DFT results

DFT-HSE06 run on ZrAl3ZnN5 (R3m, #160) finished: theoretical bandgap energy = 2.9 eV
DFT-PBE run on Ta4WReB4 (P4/m) finished: net magnetic moment μ = 0.0 Bohr magnetons per atom
r2SCAN+rVV10 run on Cs2CoCrS4 (C2/m) finished: noncollinear stabilization energy relative to the most stable collinear configuration = 0.0 meV per magnetic atom, noncollinear stabilization energy with the crystal structure held fixed = 0.0 meV per magnetic atom, noncoplanar energy gain ΔE vs. the lowest collinear or coplanar spin arrangement = 0.0 meV per magnetic atom, energy gain ΔE of the lowest spin order identified, collinear or noncollinear, vs. the candidate's own order = 0.0 meV per magnetic atom, net magnetisation per magnetic atom with non-collinear spins allowed = 0.00 μ_B, μ₀M (noncollinearity allowed) = 0.00 T
DFT-r2SCAN run on Co3Na5O8 (C2/m, #12) finished: mass per unit volume = 4.50 g/cc, formation energy with respect to competing phases = 24 meV per atom, cohesive energy = 4.12 eV/atom, DOS(E_F) = 0.20 per eV per atom
DFT-r2SCAN run on LaNi5 (lanthanum pentanickel) (F-43m, #216) finished: highest magnetic moment on any atom = 0.97 μ_B, μ_0M = 0.35 T, unsigned degree of spin polarisation at E_F = 83 %, energy advantage of parallel spin alignment over the best alternative arrangement = 26 meV per magnetic atom
DFT-r2SCAN run on NiLa3As5 (P6_3/mcm, #193) finished: net magnetic moment μ = 0.0 Bohr magnetons per atom
r2SCAN+rVV10 run on Hf2Zr3PbSb3 (Cmcm) finished: E_form = -0.6 eV/atom
DFT-r2SCAN run on Pd2SbSe3 (P21) finished: shear elastic modulus = 21 GPa, Young's modulus = 58 GPa
rev-vdW-DF2 run on LiGaSe2 (lithium gallium selenide) (P3_121, #152) finished: mass per unit volume = 4.25 g/cc, formation energy with respect to competing phases = 69 meV per atom [experiment: LiGaSe2 (Pna21): density = 4.24 g/cm³ (single crystal, calculated from X-ray cell)]
r2SCAN+rVV10 run on K2AgFeI6 (P21/c) finished: highest magnetic moment on any atom = 3.83 μ_B, μ_0M = 0.00 T, energy advantage of parallel spin alignment over the best alternative arrangement = -30 meV per magnetic atom
DFT-HSE06 run on RbCuF4 (I4/mcm) finished: net magnetic moment μ = 0.0 Bohr magnetons per atom
DFT-PBE run on VLi2Cl4 (Cmmm, #65) finished: highest magnetic moment on any atom = 2.38 μ_B, μ_0M = 0.00 T, energy advantage of parallel spin alignment over the best alternative arrangement = -36 meV per magnetic atom
DFT-r2SCAN run on K2NiF4 (potassium tetrafluoronickelate(II)) (I4/mmm, #139) finished: net magnetic moment μ = 0.0 Bohr magnetons per atom
r2SCAN+rVV10 run on KCoCl3 (C2/c) finished: mean atomic volume = 27 Å^3/atom
HSEsol run on K2Se2 (P-62m) finished: theoretical E_g^dir = 2.28 eV, mass per unit volume = 2.97 g/cc, formation energy with respect to competing phases = -36 meV per atom
r2SCAN+D4 run on Si2H5Cl3 (P1, #1) finished: mean atomic volume = 19 Å^3/atom
DFT-HSE06 run on Bi3Cs5B2S10 (P2/m, #10) finished: theoretical bandgap energy = 2.1 eV
DFT-r2SCAN run on LiRhSi (Pnma), no spin finished: E_form = -0.7 eV/atom
r2SCAN+rVV10 run on inverse trirutile WCr2O6 (P4_2/mnm, #136) finished: net magnetic moment μ = 0.0 Bohr magnetons per atom
r2SCAN+U+rVV10 run on CrTlF3 (P3_121, #152) finished: theoretical E_g^dir = 1.50 eV
r2SCAN+rVV10 run on La2BaTe4 (I-42d, #122), nonmagnetic calculation finished: theoretical bandgap energy = 1.6 eV
DFT-HSE06 run on chalcopyrite cadmium germanium arsenide finished: theoretical E_g^dir = 0.44 eV [experiment: band gap = 0.57 eV]
DFT-PBE run on Nb3Mg2B4O3 (P-3m1, #164) finished: incompressibility = 209 GPa
r2SCAN+rVV10 run on SnAg2Te2 (P6_3/mmc, #194) finished: theoretical E_g^dir = 0.47 eV
DFT-PBE run on Re2Ru2Ni3O12 (C2/m, #12) finished: incompressibility = 237 GPa
HSEsol run on CuSiB6 (Aea2, #41) finished: theoretical bandgap energy = 1.7 eV
r2SCAN+rVV10 run on PtNaRbS2 (Cmc2_1, #36) finished: E_form = -1.0 eV/atom
r2SCAN+U+rVV10 run on V3Cl5F (P-1) finished: mean atomic volume = 20 Å^3/atom
DFT-PBE run on Mg2CeSi2 (P4/mmm, #123) finished: mean atomic volume = 21 Å^3/atom [experiment: volume = 20.83 Å³/atom (diffraction)]
DFT-r2SCAN run on Cs5InSn3 (P21/m) finished: net magnetic moment μ = 0.0 Bohr magnetons per atom
DFT-r2SCAN run on KSi2O3F3 (F-43m, #216) finished: net magnetic moment μ = 0.0 Bohr magnetons per atom
optB86b-vdW run on Ge5Sb2Te5 (P3m1) finished: mean atomic volume = 28 Å^3/atom